compound & symmetry & method & volume per atom [Å³/atom] & lab value \\
\hline
LaZnO$_{2}$ & P4/mmm & MACE-MPA-0 (machine-learned potential) & 13.8 & - \\
Rb$_{2}$Bi$_{2}$Al$_{2}$O$_{7}$ & P-3m1 & GGA-PBE & 19.6 & - \\
Li$_{4}$V$_{2}$MoWO$_{8}$ & P-1 & r²SCAN & 8.6 & - \\
V2HfTa2C5 & Imm2 & MACE-MPA-0 (machine-learned potential) & 10.6 & - \\
Hf$_{2}$ZrSnO$_{8}$ & P1 & r²SCAN & 11.7 & - \\
ordered Ta$_{0.2}$Nb$_{0.8}$N & I4/m & GGA-PBEsol & 10.5 & - \\
BiSbTe$_{3}$ & C2/m & PBE+D3(BJ) & 32.5 & - \\
WS2 & P63/mmc & rVV10 & 18.5 & volume = 17.68 Å³/atom (diffraction) \\
HgGaAlTe$_{4}$ & C2 & GGA-PBEsol & 31.5 & - \\
ordered SnSe$_{1.75}$S$_{0.25}$ & P1 & GGA-PBEsol & 30.0 & - \\
TiNbAlC & P-6m2 & MACE-MPA-0 (machine-learned potential) & 14.4 & - \\
Sb$_{2}$InP$_{3}$ & P-6m2 & MACE-MPA-0 (machine-learned potential) & 27.6 & - \\
ordered GeS$_{0.5}$Se$_{0.5}$ & P2$_{1}$/m & rev-vdW-DF2 & 22.2 & - \\
B$_{4}$SbAs$_{3}$ & P-43m & GGA-PBEsol & 14.7 & - \\
BaGa$_{5}$ & P6/mmm & GGA-PBEsol & 21.9 & - \\
Sr-122 & I4/mmm & MACE-MPA-0 (machine-learned potential) & 18.0 & volume = 19.04 Å³/atom (diffraction) \\